Simulation summary

monoclinic Pb2Sn4S3Se3 [P2/m], gallium-for-tin substitution (Ga_Sn) (site 1 of 2), sublattice concentration 1/8 by BEEF-vdW (remark: doubtful: it includes the strain energy of another functional's geometry) → energy of substitution 0.39 eV
tetragonal Co4Pt4Ni (100) [I4/mmm], 7.9 Å thick film by EAM (force field) → γ_surf 2.82 J m⁻²
Mg4IrCu2, (0001) film, about 14 Å thick (on the ordered crystal's own axes), with Cd for the outermost Mg by DFT-HSE06 → density of states within about 0.2 eV of the Fermi energy 0.477 states/eV per atom
trigonal Ta4MoSi3C8 [P3m1] by vdW-DF3-opt1 → density of states within about 0.4 eV of the Fermi energy 0.430 states/eV per atom
Ba4PbAt4, (001) film, about 11 Å thick (on the ordered crystal's own axes), with Cl for the outermost At by DFT-PBEsol → theoretical direct band gap 0.597 eV
ScGeSe [P4/nmm], (100) surface, 7.3 Å film by N12 → CBM depth below vacuum 4.54 eV
orthorhombic Nb2TiVO8 (010) [Imm2], 10.0 Å thick film by DFT-HSE06 (remark: doubtful: a label or description may not fit the structure that was computed) → magnetic moment per atom 0.19 μB per atom
NaCl-type RaO (110), 16.0 Å thick film by DFT-PBEsol → ionization potential 2.52 eV
trigonal CaZnSbH [P3m1], neutral antimony-site vacancy (V_Sb), 36-atom supercell, referenced to the pure elements by DFT-r2SCAN (remark: doubtful) → formation energy 2.84 eV
rhombohedral MgZr2N [R3m] by DFT-PBEsol → B0 99 GPa
Ba2Al [P-62m] by DFT (LDA) → density of states within about 0.4 eV of the Fermi energy 1.220 states/eV per atom
monoclinic Ge3BiGaTe6 [Cm], neutral tellurium-site vacancy (V_Te) (site 2 of 6), calculated in a cell of 33 atoms by DFT-r2SCAN → density of states within about 0.4 eV of the Fermi energy 0.295 states/eV per atom
monoclinic AlNbO4 [C2/m], selenium-for-aluminum substitution (Se_Al), sublattice concentration 1/6 by mTASK → net spin magnetization integrated over the cell 0.999 Bohr magnetons, maximum atom-resolved spin moment 0.406 Bohr magnetons
orthorhombic Ir2Ni5Ga (110) [Fmmm], 6.3 Å thick film by HSE12s → magnetic moment per atom 0.84 μB per atom
orthorhombic BaSr3Au6 [Amm2] by DFT-PBEsol → density of states within about 0.4 eV of the Fermi energy 0.440 states/eV per atom, alloy formation enthalpy from the Cmcm parent compounds Ba2Au3 and Sr2Au3 15.29 meV/atom
tetragonal MoFe4 [I4/m] by EAM (force field) → elastic stiffness c44 112.4 GPa, ν_VRH 0.304, longitudinal sound speed in the polycrystalline material 5.878 km s⁻¹, vt (polycrystal) 3.121 km s⁻¹, Debye temperature ΘD from the average sound velocity 448.5 K
monoclinic SrTaNO2 [Pm] by DD-RSH-CAM → theoretical widest band gap in the vicinity of the Fermi level 2.337 eV, theoretical gap between the highest occupied and lowest unoccupied levels 2.337 eV; vs experiment: SrTaNO2 (alloy, I4/mcm): band gap 2.11 eV
rhombohedral Ti3Ni4 [R-3], hafnium-for-titanium substitution (Hf_Ti), sublattice concentration 1/12 by HSEsol → density of states within about 0.4 eV of the Fermi energy 0.483 states/eV per atom
tetragonal Ag4BiSb3O4S4 [I4mm] by HSE06+D3 → D_calc 7.452 g cm⁻³, mean NN distance 2.434 Å, a 5.442 Å, c lattice constant 18.03 Å, mean nearest-neighbour (NN) distance of bismuth for a coordination number of 4 2.414 Å, mean nearest-neighbour (NN) distance of antimony for a coordination number of 4 2.225 Å
hexagonal NbMoN2 [P-6m2], neutral nitrogen-site vacancy (V_N), 36-atom supercell, referenced to the pure elements by DFT-r2SCAN → formation energy 1.86 eV
trigonal Pt2Al3 [P-3m1] by DFT-PBEsol → average volume per atom 15.9 Å^3/atom
monoclinic KAs2 [C2/m], strontium-for-potassium substitution (Sr_K), sublattice concentration 1/12 by optB88-vdW (remark: doubtful: it includes the strain energy of another functional's geometry) → energy of substitution -0.20 eV
MgCdSSe [Pm], (010) surface, 6.2 Å film by HSE12 (remark: doubtful: it includes the strain energy of another functional's geometry) → γ_surf 0.48 J m⁻²
trigonal Ti2Ru3Ga [P-3m1], neutral titanium-on-gallium antisite defect (Ti_Ga), 36-atom supercell, referenced to the pure elements by SOGGA (remark: doubtful: it includes the strain energy of another functional's geometry) → formation energy -0.53 eV
tetragonal SrAl2Te4 [I422] by DFT-HSE06 → theoretical direct band gap 2.337 eV
WMo4S4Se6, nanosheet by DFT-PBEsol (remark: doubtful) → ionization potential 5.66 eV
trigonal In3As2Sb [P-3m1], neutral antimony self-interstitial (Sb_i), calculated in a cell of 24 atoms by DFT-HSE06 → density of states within about 0.4 eV of the Fermi energy 0.255 states/eV per atom
hexagonal Ca2Pd [P-62m] by DFT-PBEsol → B0 42 GPa
rhombohedral Ta2V3W [R-3m], neutral vanadium-site vacancy (v_V), calculated in a cell of 24 atoms by DFT-r2SCAN → density of states within about 0.4 eV of the Fermi energy 0.754 states/eV per atom
hexagonal TiTe2 [P63mc], bismuth-for-tellurium substitution (Bi_Te) (site 1 of 2), sublattice concentration 1/16 by r2SCAN+D3(BJ) → a 3.769 Å, c lattice constant 13.37 Å, mean dopant–neighbour distance over the 3 closest atoms 2.901 Å, lattice volume change on a per-atom basis -0.267 %
Co3SiGe2 [P-3m1] by DFT-PBEsol → magnetic moment per atom 0.31 μB per atom
hexagonal Mg3Pt2PdGa3 (10-10) [P-62m], 6.0 Å thick film by DFT-r2SCAN → mean NN distance 2.565 Å, slab thickness d between the centres of the outermost atoms 4.528 Å, minimum interatomic distance 2.492 Å